First-principles data

Crystal, Symmetry, Case, Method, Result, experimental value
D022 NbPd3, I4/mmm, -, AM05, calculated band gap 0.00 eV, -
Mg4PBr5, "P-62m, no. 189", -, PBE, hole mass (harmonic mean over directions) 1.605 m_e; shear modulus (Hill average) 10.26 GPa; Young's modulus (Hill average) 27.41 GPa; elastic constant C11 37.67 GPa; elastic constant C12 29.40 GPa, -
CoCrS2Br2, -, sheet, PBEsol, net magnetic moment 0.49 μB/atom, -
8H-ZnS, P63mc, started as P63mc (form 1), PBE+D3(BJ), volume 19.6 Å³/atom, "volume = 19.71 Å³/atom (8-layer polytype, diffraction)"
Hf2Cr3CN4, "R-3m, no. 166", -, PBEsol, net magnetic moment 0.71 μB/atom, -
Hf3NbO8, "P-4m2, no. 115", -, PBE, volume 11.2 Å³/atom, -
RuCo3Ge2Si2, "Cm, no. 8", "-3% biaxial strain in the (001) plane, other dimensions held", PBEsol, mean distance to the nearest neighbour 2.291 Å; shortest distance from Ge to its first shell of neighbours 2.278 Å; longest distance from Ge to its first shell of neighbours 2.854 Å, -
ScAlO3, "R32, no. 155", -, PBEsol, volume 10.0 Å³/atom, "ScAlO3 (Pnma): volume = 9.30 Å³/atom (293 K, diffraction)"